crystal	symmetry	case	theory	remark	result	measured
ZrNbTi2O8	C222	-	r²SCAN	doubtful	spin polarisation near the Fermi level 73.22 %	-
Fe3Ir4Ni2Si3	P-3m1	-	WC	-	spin polarisation near the Fermi level -42.61 %; largest spin moment on one atom 2.771 μB	-
alpha-MnTe	P6_3/mmc	-	PBE	not the ground state	spin polarisation near the Fermi level -6.59 %; largest spin moment on one atom 3.830 μB	ordered moment 5 μB (NiAs type, for Mn)
Ti2Cr2AlN3	P6_3mc	under biaxial strain of -1.5% in the (0001) plane	PBE	doubtful: a reported test of magnetic order or of stability may not show what is said of it	spin polarisation near the Fermi level 23.58 %; largest spin moment on one atom 2.264 μB	-
YGdV2O6	P4/mmm	lattice parameters set to LaGdV2O6 values	PBE	doubtful	spin polarisation near the Fermi level -29.50 %	-
VAlO3	R32	+1.5% (0001) biaxial strain, out-of-plane dimension fixed	AM05	-	spin polarisation near the Fermi level 99.99 %; largest spin moment on one atom 1.838 μB	-
VSnSe4	-	2D form	PBE	doubtful	spin polarisation near the Fermi level 61.85 %; largest spin moment on one atom 1.000 μB	-
MgFeO3	R-3	-	PBEsol	-	spin polarisation near the Fermi level -100 %; largest spin moment on one atom 1.704 μB	-
ErTaO4	I-4m2	-	PBE	-	spin polarisation near the Fermi level -100 %; largest spin moment on one atom 2.866 μB	-
TiLi2	P6_3/mmc	-	PBE	-	spin polarisation near the Fermi level 17.07 %	-
Cu2ZnSnO4	P-3m1	pressurized to 8 GPa	LDA	-	spin polarisation near the Fermi level -25.24 %; largest spin moment on one atom 0.142 μB	-
CoPd	Pm-3m	-	PBE	-	spin polarisation near the Fermi level -88.16 %; largest spin moment on one atom 1.995 μB	Co0.5Pd0.5 (alloy, Fm-3m): ordered moment 1.97 μB (for Co, magnetic diffuse neutron scattering)
Sr2TiRuO6	P4/mmm	at 4 GPa	PBEsol	doubtful	spin polarisation near the Fermi level 19.88 %; largest spin moment on one atom 0.364 μB	-
Sm2ZnVO6	P4/mmm	-	PBEsol	-	spin polarisation near the Fermi level 94.80 %; largest spin moment on one atom 5.269 μB	-
inverse spinel Fe3O4	-	-	PBEsol	doubtful: the average over energy may be far from the value at the Fermi level itself, and can even change the other way	spin polarisation near the Fermi level -65.20 %	-
CrTaTe4	P-6m2	-	rev-vdW-DF2	-	spin polarisation near the Fermi level 34.22 %; largest spin moment on one atom 2.352 μB	-